DFT results

* Pb3CdSeTe3 in Cm, at 2 GPa: HSE06 computed Eg^dir 1.301 eV
* chlorotrifluoromethane in Cmc2₁, 1 GPa: N12 computed Eg^dir 6.940 eV
* chalcopyrite CdGeAs2 in I-42d, at 0.5 GPa: HSE06 computed Eg^dir 0.525 eV; vs observed: CdGeAs2 (I-42d) at ambient pressure: band gap 0.53 eV
* Cd7HgS7Se in R3m, +1% uniaxial strain along [0001]: r2SCAN computed Eg^dir 0.567 eV
* Ag₂LiSe₄Ta in I4̄, [100] axis strained uniaxially by -3%: SCAN0 computed Eg^dir 3.383 eV
* C₁₀H₈As₃O₆V in C2: HSE12 computed Eg^dir 2.899 eV
* rocksalt tin telluride, ε = -2.4% along [001], all other strain components zero: HSE12 computed Eg^dir 0.200 eV, energy difference ΔE with respect to the unstrained lattice 10.39 meV per atom, uniaxial stress σ (positive in tension) -7.386 GPa; vs observed: unstrained SnTe (Fm-3m): band gap 0.3 eV (0 K)
* CuNCO in R-3: HSE06+D3(BJ) computed Eg^dir 4.233 eV
* C₇H₉NO₂Se in P1, [001] axis strained uniaxially by +1.2%: HSE06+D3 computed Eg^dir 5.224 eV, energy difference ΔE with respect to the unstrained lattice 0.113 meV per atom, uniaxial stress σ (positive in tension) 0.353 GPa
* AgCr₂O₈Sc in I4̄m2, 12 GPa: revM06 computed Eg^dir 3.175 eV
* Mg₄SSe₂Te in C222: HSE06 computed Eg^dir 3.260 eV
* Al₃Ga₂P₅ in Cm, [100] axis strained uniaxially by -0.75%: rSCAN computed Eg^dir 2.449 eV